optB88-vdW run on In₂GeSiO₇ (space group Cm, No. 8), Mg incorporated on the In sublattice, with 25% magnesium finished: net spin magnetic moment per cell = 1 μB, largest local spin magnetic moment μ_spin = 0.195 μB
PBE+D3(BJ) run on Sb2Se3 (space group Pnma), sheet, 4 layers finished: E_vac − E_CBM = 4.2 eV [measured: Sb2Se3 (Pnma): electron affinity 4.15 eV]
DFT-PBE run on KTaO₃ (potassium tantalum oxide) (space group R3̄, No. 148) finished: hole eff. mass (directional harmonic avg.) = 2.264 m0
DFT-PBE run on Na2TiWO6 (space group R3) finished: theoretical Eg = 2.3 eV
DFT-PBE run on NiPtRu₂ (010) surface (space group C2/m, No. 12), 5.4 Å thin film finished: average nearest-neighbor distance ⟨dNN⟩ = 2.501 Å, film thickness (nucleus to nucleus) = 3.833 Å, shortest nearest-neighbor distance = 2.478 Å
PET-MAD-S 1.6 (machine-learned potential) run on In₂SbBi (space group P4mm, No. 99), neutral interstitial F, 32-atom supercell, referenced to the pure elements (remark: doubtful: it includes the strain energy of another functional's geometry) finished: energy of formation = -2.6 eV
r²SCAN+rVV10 run on 2H-MoTe2 (space group P63/mmc), sheet, 1 layer finished: E_vac − E_CBM = 3.9 eV [measured: MoTe2 (P63/mmc): electron affinity 4.14 eV (film, 5.6 nm, UPS valence edge combined with the Tauc gap)]
DFT (LDA) run on beta-gallium monosulfide, two-dimensional crystal, 4 monolayers finished: theoretical Eg = 1.6 eV [measured: GaS (beta-GaS, hexagonal layered, P63/mmc): band gap 2.44 eV (few layers, 10.3 nm, spectroscopic imaging ellipsometry)]